Simulation summary

compound	symmetry	system	functional	volume per atom [Å^3/atom]	experimental value
Ti₂PdNiSi₂	P2₁/m	-	r2SCAN	13.8	-
antifluorite Rb₂Se	Fm3̄m	+0.8% biaxial strain in the (110) plane	PBE+D3(BJ)	43.3	unstrained Rb2Se (Fm-3m): volume = 42.97 Å³/atom (diffraction)
NaBiNb2O6	P4mm	-	MACE-MPA-0 (machine-learned potential)	13.5	-
tsumoite (BiTe)	-	-1.2% biaxial strain in the (0001) plane	PET-OMAD-S+D3(BJ) (machine-learned potential)	31.4	unstrained BiTe (P-3m1): volume = 33.94 Å³/atom (diffraction)